DFT results

When SnCdO2 in Pm, #6 (at 16 GPa) is calculated with revPBE+D3(BJ), the theoretical band gap is 0.00 eV. When Ba3BPO3 in P6_3/mmc, #194 (+2% biaxial strain in the (0001) plane, other dimensions held) is calculated with r2SCAN, the theoretical band gap is 1.76 eV. We ran HSE06@PBE on NaAgClBr in R3m, #160 (+1.5% biaxial strain in the (0001) plane) and found that its theoretical band gap is 3.59 eV. When alpha-Ga2O3 (-1.5% biaxial strain in the (0001) plane) is calculated with PBEsol, the theoretical band gap is 2.91 eV. Experiment gives unstrained Ga2O3 (α, corundum, R-3c) a band gap of 5.1 eV. We ran LDA on gaspéite (NiCO3) (remark: not the ground state) and found that its theoretical band gap is 0.45 eV. We ran HSE06 on MgHg2ZnSe4 in C2, #5 and found that its theoretical band gap is 1.24 eV. We ran GW (G₀W₀@PBE) on WSTe in R3m and found that its theoretical band gap is 0.76 eV. When HfSnS4 in P-3m1 (on the lattice of HfSnSe4) is calculated with rev-vdW-DF2, the theoretical band gap is 1.03 eV. We ran LDA on SnGeSe2 in Pmc21 (-0.5% biaxial strain in the (001) plane) and found that its theoretical band gap is 0.37 eV. When ZrGeO4 in P4/nbm, #125 is calculated with HSE03, the theoretical band gap is 5.09 eV. When cubic LaAlO3 in Pm-3m is calculated with PBE, the theoretical band gap is 3.52 eV. When LaAlO3 (perovskite, R-3c) is measured, the band gap is 5.6 eV. We ran HSE06 on SnSi3 in P3m1, #156 (+1.6% biaxial strain in the (0001) plane) and found that its theoretical band gap is 0.37 eV. When HgZnS2 in P4/mmm, #123 is calculated with PBEsol, the theoretical band gap is 0.00 eV. We ran HSE06 on AlB5N4P2 in P3m1, #156 and found that its theoretical band gap is 1.52 eV. When Cu2AlGaO4 in P-3m1, #164 (-3% biaxial strain in the (0001) plane) is calculated with PBE, the theoretical band gap is 1.27 eV. Experiment gives unstrained CuAl0.5Ga0.5O2 (alloy, R-3m) a band gap of 2.84 eV (optical absorption). When MgZnO2 in P4/mmm, #123 is calculated with GW (G₀W₀@PBE), the theoretical band gap is 3.38 eV. Experiment gives Mg0.5Zn0.5O (alloy) a band gap of 4.5 eV (film). We ran HSE06 on Cs3CuO in P6_3/mmc, #194 (-0.5% uniaxial strain along [1-100]) and found that its theoretical band gap is 2.43 eV. When Pb2NiWO6 in Fm-3m is calculated with PBEsol, the theoretical band gap is 0.96 eV. When BaSrRuTiO6 in P4/nmm, #129 is calculated with r2SCAN, the theoretical band gap is 0.00 eV. We ran SCAN on CHfSiO6 in P1, #1 (+1% biaxial strain in the (100) plane) and found that its theoretical band gap is 5.19 eV. When w-AlN is calculated with GLLB-SC, the theoretical band gap is 6.29 eV. As measured, it has a band gap of 6.1 eV (direct). When TaSe2 in P6_3/mmc, #194 (-0.75% biaxial strain in the (0001) plane) is calculated with PBE, the theoretical band gap is 0.00 eV. Experiment gives unstrained TaSe2 (P63/mmc) a band gap of 0 eV (a metal, no gap). We ran MS2 on CdZnIn4O8 in F-43m, #216 (-0.75% uniaxial strain along [001]) and found that its theoretical band gap is 1.27 eV. We ran PBEsol on AlGa in P4/mmm, #123 (at 6 GPa) and found that its theoretical band gap is 0.00 eV.